When CsCl-type AgMg is calculated with DFT-PBEsol, the elastic constant C$_{33}$ is 90.6 GPa, the elastic constant C$_{44}$ is 56.2 GPa and the elastic constant C$_{66}$ is 56.2 GPa. In experiments on it, the C44 is 48 GPa (B2, single crystal, 298 K). We ran optB86b-vdW on wurtzite BeO [P6$_{3}$mc] and found that its elastic constant C$_{33}$ is 477 GPa, its elastic constant C$_{44}$ is 138 GPa and its elastic constant C$_{66}$ is 158 GPa. Experiment gives it a C33 of 491.6 GPa (wurtzite, 298 K, ultrasonic), a C44 of 147.7 GPa (single crystal, 300 K) and a C66 of 167 GPa (from X-ray data).